First-principles data

NbW2PdSi5 (#8)
functional: r2SCAN
volumetric mass density: 9.153 g cm⁻³
mean distance to the closest neighbouring atom: 2.580 angstrom
unit-cell edge length a: 8.534 angstrom
length of lattice vector b: 3.150 angstrom
c: 10.28 angstrom
cell angle beta (conventional cell): 111.7 °

ZrCo2 (Fd-3m)
functional: PBEsol
volumetric mass density: 8.824 g cm⁻³
mean distance to the closest neighbouring atom: 2.543 angstrom
unit-cell edge length a: 6.803 angstrom
average of the 6 shortest interatomic distances from the Co site: 2.405 angstrom
expt.: density = 8.46 g/cm³, a = 6.933 Å (diffraction)

WV3O8 (#65)
functional: PBE
volumetric mass density: 6.137 g cm⁻³
mean distance to the closest neighbouring atom: 1.933 angstrom
unit-cell edge length a: 6.518 angstrom
length of lattice vector b: 6.620 angstrom
c: 5.828 angstrom
average of the 6 shortest interatomic distances from the V site: 1.973 angstrom

MoMnN (Fdd2)
functional: PBE
volumetric mass density: 8.256 g cm⁻³
mean distance to the closest neighbouring atom: 2.051 angstrom

LuReNiAl (#216), (001)-plane biaxial strain: +1.2%
functional: PBEsol
volumetric mass density: 11.93 g cm⁻³
mean distance to the closest neighbouring atom: 2.724 angstrom
minimum distance from Al to its nearest neighbors: 2.724 angstrom
first-shell Al bond distance (max.): 2.724 angstrom
out-of-plane strain normal to (001): -1.457 %

Ni4GeSi (#166)
functional: PBEsol
volumetric mass density: 7.401 g cm⁻³

MgS2 (#166)
functional: PBE
volumetric mass density: 2.333 g cm⁻³
mean distance to the closest neighbouring atom: 2.276 angstrom
unit-cell edge length a: 3.983 angstrom
c: 13.74 angstrom
average of the 8 shortest interatomic distances from the Mg site: 2.954 angstrom

wurtzite boron monophosphide (#186)
functional: PBE
volumetric mass density: 2.952 g cm⁻³
mean distance to the closest neighbouring atom: 1.964 angstrom
unit-cell edge length a: 3.199 angstrom
c: 5.304 angstrom
average of the 4 shortest interatomic distances from the B site: 1.969 angstrom
expt.: BP (F-43m): density = 2.89 g/cm³

MgZn2O3 (#186)
functional: PBEsol
volumetric mass density: 4.738 g cm⁻³
mean distance to the closest neighbouring atom: 1.973 angstrom
unit-cell edge length a: 3.256 angstrom
c: 15.50 angstrom
d_min(Zn–any atom): 1.976 angstrom

2H-aluminium nitride
functional: PBE
volumetric mass density: 3.197 g cm⁻³
mean distance to the closest neighbouring atom: 1.903 angstrom
unit-cell edge length a: 3.130 angstrom
c: 5.018 angstrom
average of the 4 shortest interatomic distances from the N site: 1.906 angstrom
expt.: density = 3.26 g/cm³ (point group 6mm), a = 3.112, c = 4.98 Å

InBP2 (P3m1)
functional: PBE
volumetric mass density: 4.240 g cm⁻³
mean distance to the closest neighbouring atom: 2.141 angstrom
unit-cell edge length a: 3.653 angstrom
c: 6.356 angstrom
average of the 4 shortest interatomic distances from the In site: 2.475 angstrom

CuAg2Sn (Fm-3m)
functional: PBEsol
volumetric mass density: 9.715 g cm⁻³
mean distance to the closest neighbouring atom: 2.806 angstrom
unit-cell edge length a: 6.480 angstrom
average of the 8 shortest interatomic distances from the Cu site: 2.806 angstrom

V4WCN4 (P3m1)
functional: PBEsol
volumetric mass density: 8.494 g cm⁻³
mean distance to the closest neighbouring atom: 2.069 angstrom
unit-cell edge length a: 2.772 angstrom
c: 13.38 angstrom
average of the 6 shortest interatomic distances from the V site: 2.080 angstrom

TiFe (Pm-3m)
functional: PBEsol
volumetric mass density: 6.969 g cm⁻³
mean distance to the closest neighbouring atom: 2.523 angstrom
unit-cell edge length a: 2.913 angstrom
average of the 8 shortest interatomic distances from the Fe site: 2.523 angstrom
expt.: density = 6.5 g/cm³ (CsCl type), a = 2.976 Å (superlattice lines not definitely detectable, X-ray diffraction)

HgZn3Se4 (#156)
functional: r2SCAN
volumetric mass density: 6.075 g cm⁻³
mean distance to the closest neighbouring atom: 2.478 angstrom
unit-cell edge length a: 4.076 angstrom
c: 13.54 angstrom
average of the 4 shortest interatomic distances from the Se site: 2.514 angstrom

Sb2Al3P2As3 (#160)
functional: PBE
volumetric mass density: 3.802 g cm⁻³
mean distance to the closest neighbouring atom: 2.490 angstrom
unit-cell edge length a: 3.993 angstrom
c: 58.01 angstrom
average of the 4 shortest interatomic distances from the Sb site: 2.871 angstrom

Cd4SeTe3 (Pm)
functional: PBEsol
volumetric mass density: 5.792 g cm⁻³
mean distance to the closest neighbouring atom: 2.726 angstrom

IrFe2Pt (#123)
functional: PBEsol
volumetric mass density: 15.80 g cm⁻³
mean distance to the closest neighbouring atom: 2.618 angstrom
unit-cell edge length a: 3.833 angstrom
c: 3.568 angstrom
average of the 12 shortest interatomic distances from the Ir site: 2.649 angstrom

MgZn2Se3 (P3m1)
functional: PBEsol
volumetric mass density: 4.593 g cm⁻³
mean distance to the closest neighbouring atom: 2.467 angstrom
unit-cell edge length a: 4.047 angstrom
c: 19.98 angstrom
average of the 4 shortest interatomic distances from the Se site: 2.486 angstrom

CuCdS2 (#115)
functional: PBE
volumetric mass density: 4.611 g cm⁻³
mean distance to the closest neighbouring atom: 2.361 angstrom
unit-cell edge length a: 3.954 angstrom
c: 5.529 angstrom
average of the 4 shortest interatomic distances from the Cd site: 2.533 angstrom

SrCaPb2O6 (#123)
functional: LDA
volumetric mass density: 7.279 g cm⁻³
mean distance to the closest neighbouring atom: 2.259 angstrom
unit-cell edge length a: 5.905 angstrom
c: 4.175 angstrom
average of the 6 shortest interatomic distances from the Pb site: 2.088 angstrom

KAuCl2 (#38)
functional: PBEsol
volumetric mass density: 5.084 g cm⁻³
mean distance to the closest neighbouring atom: 2.680 angstrom
unit-cell edge length a: 3.868 angstrom
length of lattice vector b: 3.784 angstrom
c: 13.70 angstrom
average of the 6 shortest interatomic distances from the K site: 3.046 angstrom

PbSi7 (R3m)
functional: PBEsol
volumetric mass density: 3.817 g cm⁻³
mean distance to the closest neighbouring atom: 2.380 angstrom
unit-cell edge length a: 3.943 angstrom
c: 39.14 angstrom
average of the 4 shortest interatomic distances from the Pb site: 2.585 angstrom

Ta5WN6 (#8)
functional: PBEsol
volumetric mass density: 14.59 g cm⁻³
mean distance to the closest neighbouring atom: 2.068 angstrom
unit-cell edge length a: 10.34 angstrom
length of lattice vector b: 5.774 angstrom
c: 5.163 angstrom
cell angle beta (conventional cell): 120.0 °